Within RPBE, α-Ti [P63/mmc] (at 12 GPa) is found to have a resistivity times mean free path, ρλ (along c) of 9.443 10⁻¹⁶ Ω m².
Within PBEsol, hcp Cd [P63/mmc] (at 4 GPa) is found to have a lowest optical phonon at the zone centre (negative if imaginary) of 50.58 cm⁻¹.
Within rev-vdW-DF2, graphite (C) [P6_3/mmc, #194] (+1.2% biaxial strain in the (0001) plane) is found to have a bulk modulus of 143 GPa. Experiment gives unstrained C (graphite, P63/mmc) a bulk modulus of 36 GPa.
Within PBEsol, GaBP2 [P3m1] (remark: without LO-TO splitting) is found to have a highest zone-center phonon frequency of 707 cm⁻¹.
Within r²SCAN, Cd1 Te1 [P6_3/mmc, #194] is found to have a density of states within about 0.2 eV of the Fermi level of 0.215 states/eV per atom, a mean Fermi velocity of 3.906 10⁵ m/s and an energy relative to the zinc blende structure of 195.0 meV/atom.
Within PBEsol, Cd1 O1 [Fm-3m, #225] (+1.5% biaxial strain in the (111) plane, other dimensions held) is found to have a mean distance to the nearest neighbour of 2.369 Å, a shortest distance from Cd to its first shell of neighbours of 2.369 Å and a longest distance from Cd to its first shell of neighbours of 2.369 Å.
B1 In1 P1 Sb1 [R3m, #160] (+3% biaxial strain in the (0001) plane) was studied in PBEsol, where its shear modulus (Hill average) equals 42.95 GPa, its Young's modulus (Hill average) equals 104.8 GPa, its elastic constant C11 equals 116.7 GPa, its elastic constant C12 equals 27.67 GPa and its elastic constant C13 equals 28.86 GPa.
Al2 Ta1 W1 [P4/mmm, #123] (on the lattice of TiTaAl2) was studied in PBEsol, where its lowest optical phonon at the zone centre (negative if imaginary) equals 77.69 cm⁻¹.
Al1 B1 N1 P1 [P3m1, #156] (at 2 GPa) was studied in PBEsol, where its change in volume equals -1.129 %.
Within Tersoff (force field), SiC [P3m1] is found to have a volume of 11 Å³ per atom. Experimentally, SiC (27-layer polytype, R3m) has a volume of 10.34 Å³/atom (diffraction).
C3 N1 Ti4 [Pm-3m, #221] was studied in LDA, where its longitudinal speed of sound in a polycrystal equals 10.52 km/s, its transverse speed of sound in a polycrystal equals 6.420 km/s and its elastic Debye temperature equals 996.3 K.
Within PBEsol, As1 Ga2 P1 [R-3m, #166] is found to have a resistivity at 300 K of 24 μΩ cm.
Se1 Zn1 (-2% biaxial strain in the (001) plane) was studied in PBE, where its volume equals 23 Å³ per atom. Measurements on unstrained Se1 Zn1 (F-43m) find a volume of 22.55 Å³/atom (diffraction).
Within r²SCAN, fcc ScH2 is found to have an electron-phonon coupling constant λ of 0.320 and an electrons' mean free path at 300 K of 8.567 nm.
Within PBEsol, Bi1 In2 [Fm-3m, #225] is found to have a density of states within about 0.2 eV of the Fermi level of 0.671 states/eV per atom and a mean Fermi velocity of 5.693 10⁵ m/s.
Within PBEsol, Mo (+1.6% biaxial strain in the (001) plane, other dimensions held) is found to have a density of states within about 0.2 eV of the Fermi level of 0.633 states/eV per atom, a mean Fermi velocity of 7.727 10⁵ m/s, a Drude plasma energy (mean over directions) of 8.473 eV, a Drude plasma energy (in the basal plane) of 8.427 eV, a Drude plasma energy (along c) of 8.564 eV and a resistivity times mean free path, ρλ (mean over directions) of 6.144 10⁻¹⁶ Ω m². In the lab, Mo (Im-3m) shows a product of resistivity and mean free path of 7.7 10⁻¹⁶ Ω m² (film, 295 K, by Fuchs' model, Fuchs-Sondheimer fit of resistivity against thickness). In the lab, unstrained Mo (Im-3m) shows a plasma energy of 7.46 eV (Drude fit by eye to infrared optical constants), a plasma energy of 7.46 eV (by Drude fit to optical constants) and a plasma energy of 7.5 eV.
Al6 Li1 Sc1 [Fm-3m, #225] was studied in PBEsol, where its formation energy equals -0.3 eV per atom.
Ca2 N2 Zn1 [I4/mmm, #139] (-0.8% biaxial strain in the (001) plane) was studied in HSE06@PBE, where its computed band gap equals 1.8 eV. Measurements on Ca2 N2 Zn1 (I4/mmm) find an optical gap of 1.6 eV (roughly, an indirect gap, at 300 K, by diffuse reflectance, on a polycrystal).
Mo2ZrTiN4 [P4mm] was studied in r2SCAN+SOC, where its density of states within about 0.2 eV of the Fermi level equals 0.607 states/eV per atom.
cubic antiperovskite K3IO was studied in PBEsol, where its shear modulus (Hill average) equals 14.26 GPa, its Young's modulus (Hill average) equals 34.93 GPa, its elastic constant C11 equals 44.13 GPa, its elastic constant C12 equals 9.63 GPa and its elastic constant C44 equals 12.56 GPa.
Within PBEsol, α-B (-1% biaxial strain in the (0001) plane) (remark: without LO-TO splitting) is found to have a highest zone-center phonon frequency of 1198 cm⁻¹.
Pb1 S3 Ti1 [P4mm, #99] was studied in PBEsol, where its bulk modulus equals 33 GPa.
Within PBEsol+D3, Cd2HgSSe2 [I-4m2] (remark: doubtful: the gap is so narrow that the bands may be inverted) is found to have a hole mass (harmonic mean over directions) of 0.081 m_e.
Be3 Se4 Zn1 [P-43m, #215] was studied in r²SCAN, where its volume equals 19 Å³ per atom.